DFT results

## monoclinic Mg2PbZnTe4 [Pm, No. 6]
HSE06+BSE results
median energy of optical transitions: 3.872 eV

## tetragonal Na2BaNb2O7 [I4/mmm, No. 139]
MACE-MPA-0 (machine-learned potential) results
softest optical mode frequency at q = 0 (negative if unstable): -193.4 cm⁻¹

## orthorhombic VCoGe [Pnma, No. 62], -2.4% biaxial strain in the (001) plane
r²SCAN results
a: 5.879 Å
b-axis length: 3.544 Å
c lattice constant: 7.052 Å
D_calc: 8.250 g/cc
mean NN distance: 2.352 Å
min. Co–1NN distance: 2.281 Å

## monoclinic Si2H4O2SSe [Pc, No. 7], at 1 GPa
r2SCAN+D3(BJ) results
average volume per atom: 13.3 Å³/atom

## γ-InSe [R3m]
HSE06+D3 results
average volume per atom: 30.1 Å³/atom

## orthorhombic Cu3Co [Immm, No. 71]
r²SCAN results
magnetization M: 0.46 Bohr magnetons per atom

## orthorhombic Ru4Co2PtNi [Amm2, No. 38]
DFT-LDA results
magnetization M: 0.34 Bohr magnetons per atom

## orthorhombic Cu2SnTe3 [Imm2, No. 44], +1% biaxial strain in the (010) plane
r²SCAN results
electronic DOS in a window of about ±0.2 eV centered on the Fermi energy: 0.105 states/eV per atom
strain energy: 1.750 meV/atom
half-trace of the in-plane stress tensor (compression negative): 0.958 GPa

## C2H10N2O5 [P21212]
r2SCAN+D3(BJ) results
remark: doubtful: two programs disagree under rVV10
c lattice constant: 3.647 Å
experiment: a = 8.027, b = 10.298, c = 3.816 Å (diffraction, on the paper's own axes)

## monoclinic TaSn2S2Se4 [C2/m, No. 12], +1.5% shear strain between [010] and [100]
r2SCAN+D3(BJ) results
electronic DOS in a window of about ±0.2 eV centered on the Fermi energy: 0.184 states/eV per atom
strain energy: 0.356 meV/atom
shear stress: 0.310 GPa

## AuNiF6 [P3]
r2SCAN+rVV10 results
magnetization M: 0.16 Bohr magnetons per atom

## hexagonal LaPd2Ga [P63/mmc, No. 194]
r²SCAN results
average volume per atom: 20.6 Å³/atom

## tetragonal MnIr2Al3 [P4/mmm, No. 123], -1.2% biaxial strain in the (110) plane
r²SCAN results
electronic DOS in a window of about ±0.2 eV centered on the Fermi energy: 0.287 states/eV per atom
spin polarization near EF: -8.94 %
highest spin moment of any atom: 2.912 Bohr magnetons

## orthorhombic TaTiMn4B2 [Amm2, No. 38], +2.4% uniaxial strain along [100]
GGA-PBEsol results
magnetization M: 0.15 Bohr magnetons per atom

## rhombohedral Bi2Se3 [R-3m], +1% uniaxial strain along [11-20], other dimensions held
HSE06+D3 results
mean NN distance: 2.885 Å
min. Se–1NN distance: 2.838 Å
maximum first-shell bond length around selenium: 3.075 Å

## rhombohedral ordered Ge1.5Si1.5C2 [R3m, No. 160], at 4 GPa
MN15-L results
electronic DOS in a window of about ±0.2 eV centered on the Fermi energy: 0.190 states/eV per atom

## cubic ZrIn6 [Fm-3m, No. 225]
MS2 results
remark: doubtful: it includes the strain energy of another functional's geometry
formation energy from the elements: -0.14 eV atom⁻¹

## Sc2In3YP6 [P3m1]
SCAN results
remark: doubtful: it includes the strain energy of another functional's geometry
formation energy from the elements: -0.81 eV atom⁻¹

## Fe5Co2Pt [R3m], +4.5% biaxial strain in the (0001) plane
PBEsol+DMFT results
largest long-lived d-shell local moment in the paramagnetic state: 2.436 Bohr magnetons
max. d-shell μ_inst: 2.700 Bohr magnetons

## monoclinic Cd2GeSe4 [C2, No. 5]
r²SCAN results
average volume per atom: 27.2 Å³/atom

## orthorhombic SrRuO3, +1.12% shear strain between [010] and [100]
r²SCAN results
calculated bandgap energy: 0.00 eV
experiment: unstrained SrRuO3 (Pnma): band gap = 0 eV (a metal, no gap)

## triclinic ordered RuPSe0.5S0.5 [P-1, No. 2], P-1 order with 36% unlike pairs
PET-OMAD-S (machine-learned potential) results
formation energy from the elements: -0.61 eV atom⁻¹

## tetragonal Sr2NiO2Br2 [I4/mmm, No. 139], spins alternating (101) planes
rev-vdW-DF2 results
average volume per atom: 19.6 Å³/atom

## tetragonal Rb2CrCl2Br2 [I4/mmm, No. 139], spins alternating (101) planes
HSE results
magnetization M: 0.00 Bohr magnetons per atom